YBiZrO5 (#160) by hybrid DFT (HSE06) => computed energy band gap 4.23 eV
Cs3CuZnTe2I2 (#119) by DFT (r2SCAN) => computed energy band gap 0.91 eV
boron phosphide (#160) by DD-r²SCANH => computed energy band gap 2.04 eV [expt.: BP (F-43m): band gap = 2.0 eV (300 K)]
Ti6Ru6AsP5 (#189) by DFT (r2SCAN) => computed energy band gap 0.00 eV